With HSE06@PBE, we obtain for Sr$_{2}$ZnS$_{3}$ (space group Pnma) (+2.4% biaxial strain in the (001) plane, other dimensions held) a calculated smallest direct gap of 3.314 eV.
With DFT-PBEsol, we obtain for Mn$_{3}$ZnF$_{8}$ (space group P-42m) an electron effective mass of 0.47 m_0.
Calculations on B4 magnesium monoxide (+2.25% shear strain between [1-100] and [11-20]) with PET-OMAD-S (machine-learned potential) yield a frequency of the lowest Γ-point optical mode (negative values denote imaginary frequencies) of 181.6 cm^-1.
Calculations on ZnSc$_{2}$GeO$_{6}$ (space group P-6m2) with DFT-PBEsol yield an electron effective mass of 0.41 m_0.
Calculations on PtNi$_{3}$ (space group Pmmm) (+2.4% uniaxial strain along [010]) with DFT-PBEsol yield a lattice parameter a of 2.580 Å, a unit-cell parameter b of 3.603 Å, a lattice parameter c of 5.064 Å, a mass density of 13.10 g/cm3, an average nearest-neighbor distance of 2.467 Å and a minimum first-shell distance around Ni of 2.408 Å.
Calculations on La3Co2Ga2 (space group Pbcm) with DFT-PBE yield a volume per atom of 22.4 Å^3/atom.
With HSE06@PBE, we obtain for MgSnSe$_{2}$ (space group P4mm) a calculated electronic band gap of 0.85 eV.
With DFT-PBEsol, we obtain for 4H-germanium (+1% biaxial strain in the (0001) plane) a lattice parameter a of 4.057 Å, a lattice parameter c of 13.09 Å, a mass density of 5.168 g/cm3, an average nearest-neighbor distance of 2.467 Å, a minimum first-shell distance around Ge of 2.459 Å and a longest Ge–neighbour distance in the first coordination sphere of 2.483 Å. Experiment gives unstrained Ge (4-layer polytype, P63/mmc) a = 3.99, c = 13.107 Å (powder X-ray diffraction refinement). Experiment gives unstrained Ge (α, Fd-3m) a density of 5.32 g/cm³.